We ran HSE06 on L10 NiFe (under +3.38% shear between [100] and [001]) and found that its theoretical energy gap is 0.00 eV.
We ran HSE06 on Ga₃BP₄ in No. 115 (Pmm2-type ordering) and found that its theoretical energy gap is 1.41 eV.
We ran OFR2 on HfTaNb₂Ni₄Si₈ in No. 107 (in the ferromagnetic phase) and found that its theoretical energy gap is 0.00 eV.
When TiRuAs in No. 189 (in the unit cell of TiFeAs) is calculated with LDA, the theoretical energy gap is 0.00 eV.
We ran WC on YPt5As in P4/mmm and found that its theoretical energy gap is 0.00 eV.
We ran HLE16 on C24H56BiI9N4 in P-1 and found that its theoretical energy gap is 2.00 eV. Measurements on C24H56BiI9N4 (P-1) find an optical gap of 1.58 eV (absorption onset).
When Ti10Si6C in P-31m is calculated with r2SCAN, the theoretical energy gap is 0.00 eV.
We ran HISS on VPt₂S₆ in No. 148 (spins antiparallel between neighbouring (0001) planes) (remark: doubtful: the run may have ended in a false, metastable or unconverged electronic or spin state) and found that its theoretical energy gap is 0.00 eV.
We ran PBEsol on barium metaniobate in No. 51 and found that its theoretical energy gap is 1.91 eV. When BaNb2O6 (C2221) is measured, the band gap is 3.84 eV (powder, diffuse reflectance).
We ran HSE06+D3(BJ) on NdOI in P4/nmm and found that its theoretical energy gap is 3.45 eV.
We ran r2SCAN on Ni₅GeSi in No. 123 ((110) plane strained biaxially by -1%) and found that its theoretical energy gap is 0.00 eV.
We ran PBEsol on UPtGe in No. 189 and found that its theoretical energy gap is 0.00 eV.
When FeCo₁₀Ni in No. 25 (at p = 5 GPa) is calculated with HSEsol, the theoretical energy gap is 0.00 eV.
We ran HSE06 on Ba₂Sc₂O₅ in No. 55 (at p = 2 GPa) and found that its theoretical energy gap is 4.23 eV.
When Co₃Si in No. 225 (in the unit cell of Ru₃Si) is calculated with PBEsol+SOC, the theoretical energy gap is 0.00 eV. Measurements on unstrained Co3Si (phase not stated) find a band gap of 0 eV (metallic, no gap).
When B₃AlN₃As in No. 25 is calculated with HSE06, the theoretical energy gap is 0.00 eV.